WFePt2 (I4/mmm), (100) surface, 7.5 Å film by MACE-MPA-0 (machine-learned potential) → surface energy 2.3 J/m²
monoclinic ordered Zr0.5Ti0.5Se0.5Te1.5 (Pm, no. 6) by MS1 (remark: doubtful: it includes the strain energy of another functional's geometry) → formation energy -0.9 eV per atom
tetragonal CaLaSe2 (I4_1/amd, no. 141) by HISS → density of states within about 0.2 eV of the Fermi level 0.327 states/eV per atom
CsAuF4 (C2/m), Co substituting for Au (site 2 of 2), 1 in 4 by r2SCAN → net spin moment of the cell 4 μB, largest spin moment on one atom 3.094 μB
hexagonal MnAl5 (P-62m, no. 189), neutral O_{i} defect, 36-atom host supercell, Mn-rich regime by PBEsol (remark: doubtful) → formation energy -2.4 eV
GaAl3N3Sb, neutral Sb vacancy in a sheet, 32-atom cell by r2SCAN (remark: doubtful) → density of states within about 0.4 eV of the Fermi level 0.143 states/eV per atom
Ba2La2CoTe2O12 (R-3), neutral O vacancy (next to 1 Te), 38-atom cell by HISS → calculated widest gap near the Fermi level 3.557 eV, calculated gap between filled and empty levels 3.557 eV, net spin moment of the cell 6 μB, largest spin moment on one atom 2.721 μB
rhombohedral MgYPd4Sn2 (R-3m, no. 166) by PBEsol → elastic constant C33 140.9 GPa, elastic constant C44 33.48 GPa, Poisson's ratio (Hill average) 0.369, longitudinal speed of sound in a polycrystal 4.288 km/s, transverse speed of sound in a polycrystal 1.951 km/s, elastic Debye temperature 251.2 K
orthorhombic WSSe (Pnma, no. 62), 2D slab, 3 monolayers by LDA → electron affinity 4.1 eV
rhombohedral TaCoNiSi3 (R3m, no. 160), (11-20) facet, 5.8 Å thick film by HSE06 → density of states within about 0.2 eV of the Fermi level 0.254 states/eV per atom
orthorhombic Ba2WO5 (Pnma, no. 62), Ru_{W} defect, 1/4 substitution by r2SCAN → net spin moment of the cell 2 μB
RbCrSe2 (R3m), neutral Se vacancy (site 2 of 2), 28-atom cell, from the pure elements by LDA (remark: doubtful: it includes the strain energy of another functional's geometry) → formation energy 3.3 eV
orthorhombic Sn4OF6 (P2_12_12_1, no. 19), (010) facet, 10.7 Å thick film by HSE06 → calculated smallest direct gap 4.443 eV
monoclinic Cu2ZnSiSSe3 (Cm, no. 8), (010) facet, 11.5 Å thick film by PBEsol → surface energy 0.6 J/m²
tetragonal Nb4GaGe (P4/mcc, no. 124), (101) facet, 10.0 Å thick film by PBEsol → calculated band gap 0.0 eV
monoclinic ordered Mg0.2Zn0.8Se0.8Te0.2 (Cm, no. 8) by PBEsol → bulk modulus 58 GPa
orthorhombic ordered K0.5Li0.5CuBr2 (I222, no. 23), (001) facet, 4.2 Å thick film by GW (G0W0 from r²SCAN) → calculated band gap 5.9 eV
monoclinic Ga6PSb5 (C2, no. 5) by PBEsol → volume 27 Å³ per atom
monoclinic Pd5Ge (C2/m, no. 12), Pt_{Pd} defect (next to 2 Ge and 9 Pd), 1/30 substitution by HSE06 → substitution energy 0.2 eV
3R-silver gallate, H_{O} defect, 1/14 substitution by rSCAN → calculated widest gap near the Fermi level 1.514 eV, calculated gap between filled and empty levels 0.000 eV [experiment: undoped AgGaO2 (R-3m): optical gap 2.38 eV (optical onset)]
triclinic ordered LiTa1.75Nb1.25O8 (P1, no. 1) by r2SCAN → density 6.862 g/cm³, mean distance to the nearest neighbour 1.904 Å, lattice constant a 5.037 Å, lattice constant b 7.474 Å, lattice constant c 14.89 Å, mean distance from Nb to its 5 nearest neighbours 1.959 Å
hexagonal Ba3MnN3 (P6_3/m, no. 176), (0001) facet, 5.4 Å thick film by r²SCAN+rVV10 (remark: doubtful: it includes the strain energy of another functional's geometry) → surface energy 0.6 J/m²
V3PtN (C2/m), (110) surface, 10.6 Å film by vdW-DF-C09 (remark: doubtful: it includes the strain energy of another functional's geometry) → surface energy 3.3 J/m²
orthorhombic AgCu2PS4 (Pmn2_1, no. 31), Pd_{Cu} defect, dopant: Pd, 25% by M06-SX → calculated gap between filled and empty levels 1.449 eV, net spin moment of the cell 0.999 μB, largest spin moment on one atom 0.607 μB